Calculated properties

At the DFT-PBE level, MAX-phase Ti₂CGe (uniaxial [0001] strain of -1.5%) (remark: doubtful) shows a DOS at the Fermi level of 0.392 states/eV per atom.
According to r2SCAN+D3(BJ), monoclinic WMoS₃Se (Cm) has a lattice parameter along the a axis of 12.67 Å, a b-axis length of 3.206 Å, a unit-cell parameter c of 5.546 Å, a theoretical density of 6.779 g/cc, a ⟨d_NN⟩ of 2.419 Å and an interaxial angle β in the conventional cell of 98.34 deg.
Measurements on unstrained PtBiTe (maslovite, Pa-3) find a density of 11.81 g/cm³ (calculated from X-ray cell). According to DFT-PBE, maslovite (PtBiTe) (biaxial ε_∥ = +0.5%, (001) plane) has a theoretical density of 11.33 g/cc, a ⟨d_NN⟩ of 2.788 Å, a shortest center-to-vertex distance in the Bi coordination polyhedron of 2.826 Å, a maximum distance from Bi to its first-shell neighbors of 3.024 Å and an ε_zz (z normal to the (001) plane) of -0.429 %.
According to MACE-MPA-0 (machine-learned potential), tetragonal Cu₃MnSb₂ (P4mm) (remark: without LO-TO splitting) has a highest optical phonon frequency at Γ of 175 cm-1.
At the PET-MAD-S 1.6 (machine-learned potential) level, monoclinic ScGaInAlO₆ (Cm) (uniaxial [010] strain of +1.6%) shows a mean atomic volume of 11.9 Å^3/atom.
At the DFT-PBE level, Mg2ZnO3 (Immm) (-0.8% biaxial strain in the (010) plane) shows a computed band gap of 2.98 eV.
According to revTPSS, tetragonal MgCuO₂ (P4mm) (remark: doubtful) has a near-Fermi-level density of states (DOS, window half-width ≈ 0.4 eV) of 0.262 states/eV per atom.
According to MS2, rhombohedral AgMn₄O₈ (R-3m) has a net magnetization of 0.85 μ_B/atom.
At the GFN1-xTB (tight binding) level, InAl2As3 (P3m1) (+1.6% uniaxial strain along [0001]) shows an E_strained − E_unstrained of 1.213 meV atom⁻¹ and a uniaxial stress (tension positive) of 1.008 GPa.
According to PBE+U, monoclinic Ni₂Ti₄O₉F₂ (C2/m) has a net magnetization of 0.23 μ_B/atom.
At the DFT (LDA) level, rhombohedral Li₂Zn₂AlSb (R3m) (uniaxial [0001] strain of +1%) shows a lattice parameter along the a axis of 4.334 Å, a unit-cell parameter c of 19.44 Å, a theoretical density of 4.622 g/cc, a ⟨d_NN⟩ of 2.614 Å, a shortest center-to-vertex distance in the Li coordination polyhedron of 2.676 Å and a maximum distance from Li to its first-shell neighbors of 3.273 Å.
At the DFT-PBE level, Ru4Ge3Si (R3) (+1% biaxial strain in the (11-20) plane) shows a mean atomic volume of 14.5 Å^3/atom.
At the DFT-PBEsol level, orthorhombic Sr₂LaNbO₆ (Pmm2) (biaxial ε_∥ = -3%, (001) plane) shows a m_e* of 0.54 m_e.
According to DFT-PBE, PdNiGe2 (Pmn21) (+1% uniaxial strain along [010]) has a mean atomic volume of 15.3 Å^3/atom.
According to optB88-vdW, SnGe3Se2Te2 (Pm) (remark: doubtful: it includes the strain energy of another functional's geometry) has a ΔE_f of -0.21 eV/atom.
According to PBE+U, orthorhombic Mg₁₆Eu₂Pt₇ (Cmmm) has a ΔE_f of -0.62 eV/atom.
At the DFT-r2SCAN level, NiAs-type PtSb (P6₃/mmc) shows a near-Fermi-level density of states (DOS, window half-width ≈ 0.2 eV) of 0.445 states/eV per atom and a mean carrier speed at the Fermi energy of 7.587 10⁵ m/s.
At the DFT-PBEsol level, tetragonal Y₂Sc₅GaN₈ (P4/mmm) (biaxial ε_∥ = -2%, (001) plane) shows a lattice parameter along the a axis of 4.496 Å, a unit-cell parameter c of 9.108 Å, a theoretical density of 5.270 g/cc, a ⟨d_NN⟩ of 2.228 Å, a shortest center-to-vertex distance in the Sc coordination polyhedron of 2.217 Å and a maximum distance from Sc to its first-shell neighbors of 2.303 Å.
According to LAK, trigonal InGaAl₂N₄ (P3m1) has a m_e* of 0.26 m_e.
At the SevenNet-0 (machine-learned potential) level, orthorhombic KLaZr₂O₆ (Amm2) shows a ΔE_f of -3.17 eV/atom.
At the LDA+U level, a sheet of CrAsS₄ (in-plane ε_xx = ε_yy = +0.75%) (remark: not the ground state) shows a net magnetization of 0.50 μ_B/atom.
At the DFT-PBEsol level, orthorhombic TaWMo₂As₄ (Pmm2) (remark: doubtful: it includes the strain energy of another functional's geometry) shows a ΔE_f of -0.25 eV/atom.
At the GFN1-xTB (tight binding) level, In6GaAlN8 (Pm) (-1.5% biaxial strain in the (001) plane) shows an E_strained − E_unstrained of 3.442 meV atom⁻¹ and a direction-averaged in-plane stress σ_ip (positive for tension) of -2.205 GPa.
According to DFT-PBEsol, rhombohedral Ga₃Al₂Sb₃Bi₂ (R3m) (biaxial ε_∥ = -1%, (0001) plane) has a lattice parameter along the a axis of 4.349 Å, a unit-cell parameter c of 54.08 Å, a theoretical density of 5.885 g/cc, a ⟨d_NN⟩ of 2.667 Å, a shortest center-to-vertex distance in the Ga coordination polyhedron of 2.650 Å and a maximum distance from Ga to its first-shell neighbors of 2.729 Å.
In experiments on Mg3Bi2 (P-3m1), the bulk modulus is 38.4 GPa (resonant ultrasound spectroscopy). At the DFT-PBEsol level, trigonal magnesium bismuthide shows a compression modulus of 40 GPa.
Measurements on Ba5Si3 (P4/ncc) find a formation enthalpy of -339.2 kJ/mol (powder, Knudsen effusion vapour pressures). At the MS2 level, tetragonal Ba₅Si₃ (I4/mcm) (remark: doubtful: it includes the strain energy of another functional's geometry) shows a ΔE_f of -0.33 eV/atom.
When unstrained AlN (P63mc) is measured, the volume is 10.43 Å³/atom (diffraction). According to DFT-PBE, AlN (F-43m) (+0.8% biaxial strain in the (001) plane) has a mean atomic volume of 10.7 Å^3/atom.
At the MACE-MPA-0 (machine-learned potential) level, monoclinic Cu₂H₂OS (Pm) (biaxial ε_∥ = +1.6%, (001) plane) shows an E_strained − E_unstrained of 0.952 meV atom⁻¹ and a direction-averaged in-plane stress σ_ip (positive for tension) of 0.718 GPa.
At the DFT (LDA) level, hexagonal LiRh (P-6m2) (biaxial ε_∥ = -2%, (0001) plane) shows a mean atomic volume of 12.2 Å^3/atom.
At the DFT-PBEsol level, cubic boron nitride (F-43m) (+3% strain along the [111] axis, no transverse cell relaxation) shows a ⟨d_NN⟩ of 1.566 Å, a shortest center-to-vertex distance in the B coordination polyhedron of 1.566 Å and a maximum distance from B to its first-shell neighbors of 1.608 Å.
According to LDA (VWN), monoclinic Fe₂CoPdNi₄ (C2/m) has a net magnetization of 1.27 μ_B/atom.
According to PET-OMAD-S+D3(BJ) (machine-learned potential), rhombohedral Bi₄Te₂Se (R-3m) (+1.6% strain along the [1-100] axis, no transverse cell relaxation) has an E_strained − E_unstrained of 1.632 meV atom⁻¹ and a uniaxial stress (tension positive) of 1.057 GPa.